Q: What does hybrid DFT (HSE06) give for KOsF<sub>6</sub> (R-3, No. 148)?
A: The calculated bandgap energy is 3.8 eV.

Task: estimate the hybrid DFT (HSE06) result for Cs2ZnSnS4 (Fddd).
Answer: calculated bandgap energy 3.6 eV

Q: What does DD-r2SCANH with spin-orbit coupling give for In<sub>6</sub>AlAs<sub>7</sub> (R3, No. 146)?
A: The calculated bandgap energy is 0.7 eV.

Q: What does hybrid DFT (HSE06) give for Ba<sub>3</sub>GeI<sub>2</sub> (C2/m, No. 12)?
A: The calculated bandgap energy is 0.6 eV.

Task: estimate the hybrid DFT (HSE06) result for In<sub>5</sub>As<sub>4</sub>P (Cm, No. 8).
Answer: calculated bandgap energy 0.5 eV

Q: What does hybrid DFT (HSE06) give for Cu<sub>4</sub>Si (P2<sub>1</sub>3, No. 198)?
A: The calculated bandgap energy is 0.0 eV.

Task: estimate the hybrid DFT (HSE06) result for SrBeF4 (I41/amd).
Answer: calculated bandgap energy 9.9 eV

Task: estimate the DFT (r2SCAN) result for Ni<sub>2</sub>Ir<sub>5</sub>Pt<sub>2</sub> (P-3m1, No. 164).
Answer: calculated bandgap energy 0.0 eV

Task: estimate the hybrid DFT (HSE06) result for Hf<sub>29</sub>TiO<sub>32</sub>N<sub>18</sub> (Cm, No. 8).
Answer: calculated bandgap energy 1.5 eV

Q: What does hybrid DFT (HSE06) give for CuAlO2 (Pna21)?
A: The calculated bandgap energy is 2.1 eV.

Q: What does DFT (r2SCAN) give for Zr<sub>3</sub>O (P6<sub>2</sub>22, No. 180) (spin-restricted)?
A: The calculated bandgap energy is 0.0 eV.

Q: What does DFT (r2SCAN) give for ZrIrAl (Pnma, No. 62)?
A: The calculated bandgap energy is 0.0 eV.

Task: estimate the hybrid DFT (HSE06) result for PbBi2O4 (Cmcm).
Answer: calculated bandgap energy 2.0 eV

Task: estimate the hybrid DFT (HSE06) result for Na<sub>4</sub>Ag<sub>4</sub>GaAl<sub>7</sub>O<sub>16</sub> (P1, No. 1).
Answer: calculated bandgap energy 3.2 eV

Q: What does rev-vdW-DF2 give for BiSeI (P321, No. 150)?
A: The calculated bandgap energy is 1.1 eV.
Experimentally, BiSeI (Pnma) has an optical gap of 1.29 eV (roughly, at an unstated temperature, by diffuse reflectance, on a single crystal).

Q: What does r2SCAN+rVV10 give for Tb<sub>19</sub>As<sub>7</sub>Se<sub>18</sub> (Cm, No. 8) (remark: 4f levels left out)?
A: The calculated bandgap energy is 0.5 eV.

Task: estimate the hybrid DFT (HSE06) result for Li<sub>4</sub>Cu<sub>2</sub>Zn<sub>7</sub>Al<sub>4</sub>Se<sub>16</sub> (I-42m, No. 121).
Answer: calculated bandgap energy 2.2 eV

Task: estimate the DFT (r2SCAN) result for Li<sub>2</sub>Ba<sub>2</sub>CdTe<sub>2</sub>SeF<sub>2</sub> (Imm2, No. 44).
Answer: calculated bandgap energy 2.4 eV

Q: What does DFT (r2SCAN) give for Sr<sub>2</sub>CdS<sub>2</sub>F<sub>2</sub> (P4<sub>2</sub>/nmc, No. 137)?
A: The calculated bandgap energy is 2.9 eV.

Q: What does hybrid DFT (HSE06) give for In<sub>31</sub>MoO<sub>32</sub> (P4mm, No. 99)?
A: The calculated bandgap energy is 1.0 eV.

Task: estimate the G0W0 with spin-orbit coupling result for Be<sub>2</sub>GeSiN<sub>4</sub> (I-4, No. 82).
Answer: calculated bandgap energy 5.4 eV

Q: What does hybrid DFT (HSE06) give for CsRb(SH)(SeH) (P21)?
A: The calculated bandgap energy is 4.1 eV.

Task: estimate the DD-RSH-CAM with spin-orbit coupling result for Lu<sub>7</sub>GeNb<sub>7</sub>WO<sub>32</sub> (P2, No. 3).
Answer: calculated bandgap energy 3.1 eV

Q: What does hybrid DFT (HSE06) give for Na<sub>2</sub>MgGeO<sub>4</sub> (Pc, No. 7)?
A: The calculated bandgap energy is 5.1 eV.